Calculated properties

anatase O2Ti (I41/amd, tetragonal), (100) in-plane biaxial strain of -1% by GFN1-xTB (tight binding) (remark: without LO-TO splitting) -> top zone-centre optical mode 547 cm⁻¹ [expt.: unstrained O2Ti (anatase, I41/amd): highest zone-centre phonon = 639 cm⁻¹ (powder, Raman)]
θ-Al2O3 (C2/m), -2% uniaxial strain along [001] by DFT-PBEsol (remark: without LO-TO splitting) -> top zone-centre optical mode 843 cm⁻¹ [expt.: unstrained Al2O3 (corundum, R-3c): highest zone-centre phonon = 751 cm⁻¹ (ceramic, Raman backscattering)]
C2HfSi (P63mc, hexagonal) by DFT (LDA) (remark: without LO-TO splitting) -> top zone-centre optical mode 848 cm⁻¹
C2Ge2NbSi3 (P3m1, trigonal) by MACE-MPA-0 (machine-learned potential) (remark: without LO-TO splitting) -> top zone-centre optical mode 768 cm⁻¹
Li2PbSn (P4/mmm), +3% uniaxial strain along [110] by MACE-MPA-0 (machine-learned potential) (remark: without LO-TO splitting) -> top zone-centre optical mode 270 cm⁻¹
MoS2, sheet, +1% uniaxial strain along a shortest lattice vector by non-SCC DFTB+LJ (tight binding) (remark: without LO-TO splitting) -> top zone-centre optical mode 724 cm⁻¹
B1 CTi, (001) in-plane biaxial strain of -0.75% by GFN1-xTB (tight binding) (remark: without LO-TO splitting) -> top zone-centre optical mode 404 cm⁻¹
Ge9Si (I-4m2, tetragonal), +2.4% shear, axes [001] and [100] by DFT-PBEsol (remark: without LO-TO splitting) -> top zone-centre optical mode 388 cm⁻¹